compound & symmetry & system & functional & result & lab value \\
\hline
Ba2LaTaO6 & C2/m & biaxially strained by +2% in the (001) plane & PBEsol0 & theoretical band gap 5.72 eV & - \\
VMoGe4 & P21/m & ε_[100] = -3%, uniaxial & optB86b-vdW & density of states within about 0.4 eV of the Fermi level 0.444 states/eV per atom & - \\
Re3S4Cl & P-1 & biaxially strained by +3% in the (001) plane & PBE0@PBE & theoretical smallest direct gap 2.738 eV & - \\
calcium monosilicide & F-43m & - & PBE+D3(BJ) & formation energy 0.88 eV/atom & CaSi (Cmcm): formation enthalpy = -99.2 kJ/mol (give or take 0.023, at 298 K, from vapour pressures by Knudsen effusion) \\